DFT results

## Pd₅MnMg₂ (Pbam)
DFT-r2SCAN results
formation energy from the elements: -0.57 eV/atom

## Sn₇TiBa₂₄O₄₀ (I-4m2)
DFT-HSE06 results
formation energy from the elements: -2.42 eV/atom

## Sn₃Au₂Ca (C2/m)
DFT-r2SCAN results
formation energy from the elements: -0.39 eV/atom

## Heusler GaTiNi₂
DFT-r2SCAN results
formation energy from the elements: -0.55 eV/atom
measured: formation enthalpy = -170 kJ/mol (298 K, direct reaction calorimetry)

## Nd11Ir4In9 (Cmmm)
DFT-r2SCAN results
formation energy from the elements: -0.73 eV/atom

## SnCaSe₂ (R-3m)
r²SCAN+rVV10 results
formation energy from the elements: -1.33 eV/atom

## Sc5Ga3 (I4/mcm)
r²SCAN+rVV10 results
formation energy from the elements: -0.59 eV/atom
measured: Sc5Ga3 (P63/mcm): formation enthalpy = -475 kJ/mol (give or take 0.021, by high-temperature direct synthesis calorimetry)

## Ti₆N (P-31m)
DFT-r2SCAN results
formation energy from the elements: -0.61 eV/atom

## Cu₂CaSiSe₄ (Pmn2₁)
DFT-HSE06 results
formation energy from the elements: -0.84 eV/atom

## Ti₃O (P312)
DFT-r2SCAN results
formation energy from the elements: -1.52 eV/atom

## AgZn2InTe4 (I-4)
DFT-r2SCAN results
formation energy from the elements: -0.46 eV/atom

## MoTiB₂ (Amm2)
DFT-r2SCAN results
formation energy from the elements: -0.87 eV/atom

## AlYN₂ (Pna2₁)
DFT-HSE06 results
formation energy from the elements: -1.48 eV/atom

## Gd3Ni6Si2 (Im-3m)
DFT-r2SCAN results
formation energy from the elements: -0.58 eV/atom

## V₃₆C₂₃Cl (Pmm2), spin-paired calculation
DFT-r2SCAN results
formation energy from the elements: -0.56 eV/atom

## TlY₄In₃As₈O₃₂ (I-42m)
B3LYP results
formation energy from the elements: -1.93 eV/atom

## Sr₃GeN₃ (R-3)
DFT-r2SCAN results
formation energy from the elements: -0.80 eV/atom

## MoS2 (P63/mmc)
HSE06+D3 results
formation energy from the elements: -0.97 eV/atom
measured: formation enthalpy = -276 kJ/mol, or -0.954 eV/atom

## PdTa11N12 (R32), no spin
DFT-r2SCAN results
formation energy from the elements: -1.16 eV/atom

## Y₃S₂ (R-3m)
DFT-r2SCAN results
formation energy from the elements: -1.83 eV/atom

## SnZn₁₅Si₁₆As₁₆P₁₆ (C2)
HSEsol results
formation energy from the elements: -0.28 eV/atom

## Hf₇ZrC₄N₁₆ (P3m1)
r²SCANh results
formation energy from the elements: -1.30 eV/atom

## Cu₂Zr₄N (Fd-3m)
DFT-HSE06 results
formation energy from the elements: -0.68 eV/atom

## RuV₃Ta₂ (P-3m1)
r²SCAN+rVV10 results
formation energy from the elements: -0.15 eV/atom

## AgCdF6 (P-1)
r²SCAN+rVV10 results
formation energy from the elements: -1.54 eV/atom

## Mg7Pd2Ga2 (C2/m)
DFT-r2SCAN results
formation energy from the elements: -0.32 eV/atom

## Ca7Sn3O2 (Cmmm)
DFT-r2SCAN results
formation energy from the elements: -1.54 eV/atom

## PtAgTeO₆ (C2/c)
DFT-r2SCAN results
formation energy from the elements: -0.70 eV/atom

## strontium yttrium tantalate (I4/m)
DFT-r2SCAN results
formation energy from the elements: -3.46 eV/atom

## Cu₃Se₂ (P-42₁m)
r²SCAN+rVV10 results
formation energy from the elements: -0.18 eV/atom
measured: formation enthalpy = -96.8 kJ/mol (298.15 K, mean of direct synthesis calorimetry and electrochemical cell results)

## BiSbTeSe₂ (R3m)
rev-vdW-DF2 results
formation energy from the elements: -0.28 eV/atom

## CoMn₃Si (P2₁3)
DFT-r2SCAN results
formation energy from the elements: -0.28 eV/atom